First-principles data

| crystal | symmetry | system | method | remark | result | experiment |
|---|---|---|---|---|---|---|
| Ga2Cu2CaSr | P-3m1 | - | HSE06 hybrid DFT | - | lowest optical phonon at the zone centre (negative if imaginary) 73.22 cm⁻¹ | - |
| MgHg5Se4Te2 | P3m1 | +2% biaxial strain in the (0001) plane, other dimensions held | PET-MAD-S 1.6 (machine-learned potential) | - | lowest optical phonon at the zone centre (negative if imaginary) 15.76 cm⁻¹ | - |
| Lu4O | Pm-3m | - | MACE-MPA-0 (machine-learned potential) | - | energy of formation -1.14 eV per atom | - |
| Pt3Fe2 | I4/mmm | - | r2SCAN meta-GGA | without LO-TO splitting | top optical phonon 259 cm⁻¹ | - |
| Ru2CuAl | P4mm | - | PET-MAD-S 1.6 (machine-learned potential) | - | lowest optical phonon at the zone centre (negative if imaginary) 166.0 cm⁻¹ | - |
| Ra2Rb2S2O | Cm | - | HSE06 hybrid DFT | - | highest zone-centre vibration of the computed cell 300.1 cm⁻¹; energy of mixing from Rb2Ra2O3 and Rb2Ra2S3 in the C2/m structure 23.82 meV/atom | - |
| InNdOSe2 | P4/nmm | pressurized to 4.5 GPa | HSE06 hybrid DFT | - | volume 20.9 Å³ per atom | - |
| Ti2BaNaO6 | P4/mmm | - | r2SCAN meta-GGA | - | calculated band gap 0.00 eV | - |
| GaSnCsF6 | P1 | - | r2SCAN meta-GGA | - | shear modulus (Hill average) 11.66 GPa; Young's modulus (Hill average) 29.61 GPa; Poisson's ratio (Hill average) 0.269; longitudinal speed of sound in a polycrystal 2.897 km/s; transverse speed of sound in a polycrystal 1.627 km/s; elastic Debye temperature 204.8 K | - |
| RbCsSbF5 | Amm2 | - | PET-MAD-S 1.6 (machine-learned potential) | - | energy of formation -2.84 eV per atom | - |
| In4SiGe3O14 | R-3m | - | DFT (PBEsol) | - | elastic Debye temperature 560.2 K | - |
| ordered Hf0.5Ti0.5Ag | P4mm | - | DFT (PBEsol) | - | volume 17.6 Å³ per atom | - |
| Cu5Ta | P-62m | - | r2SCAN+SOC | - | calculated band gap 0.00 eV | - |
| magnesium metasilicate (MgSiO3) | R3c | - | HSE06 hybrid DFT | - | calculated smallest direct gap 7.593 eV; hole mass (harmonic mean over directions) 1.624 m_e | MgSiO3 (enstatite, Pbca): band gap = 8.8 eV (300 K, normal-incidence specular reflectance) |
| MgRu2ZnGa2 | P-3m1 | - | DFT (PBEsol) | - | lowest optical phonon at the zone centre (negative if imaginary) 93.57 cm⁻¹; resistivity from phonons at 300 K (in the basal plane) 18.77 μΩ cm; resistivity from phonons at 300 K (along c) 70.26 μΩ cm; electron-phonon coupling constant λ 0.409; electrons' mean free path at 300 K 5.905 nm | - |
| A15 V3Ir | Pm-3n | +2.4% biaxial strain in the (111) plane | WC | - | density of states within about 0.2 eV of the Fermi level 0.711 states/eV per atom | - |
| Pb3Ge2Se2Te3 | Imm2 | - | TPSSh | - | calculated band gap 0.83 eV | - |
| ordered CdSe0.5Te0.5 | P-4m2 | - | r2SCAN meta-GGA | - | lattice constant a 4.494 Å; lattice constant c 6.327 Å; density 5.605 g/cm³; mean distance to the nearest neighbour 2.717 Å; mean distance from Cd to its 4 nearest neighbours 2.750 Å | - |
| TiNi martensite | - | uniaxial [100] strain of -1% | HSE06 hybrid DFT | - | volume 13.4 Å³ per atom | unstrained TiNi (P21/m): volume = 13.70 Å³/atom (diffraction) |
| Ag2BeSiO4 | I-4 | - | DFT (PBEsol) | - | mean electron mass 0.40 electron masses | - |
| Al3Rh2Mn | P4/mmm | +2% (110) biaxial strain | r2SCAN+SOC | - | density of states within about 0.2 eV of the Fermi level 0.301 states/eV per atom; largest spin moment on one atom 3.102 μB; largest orbital moment on one atom, in size 0.002 μB | - |
| SnZn2BaGe | Imm2 | - | r2SCAN meta-GGA | - | volume 23.8 Å³ per atom | - |
| AgVZr | P4/nmm | pressurized to 2.5 GPa | r2SCAN meta-GGA | - | density of states within about 0.2 eV of the Fermi level 0.795 states/eV per atom | - |
| AlAsGeSe | P3m1 | lattice parameters set to AlAsSiSe values | HSE06+D3 | - | mean distance to the nearest neighbour 2.424 Å; mean distance from the Ge site to its 4 nearest neighbours 2.435 Å | - |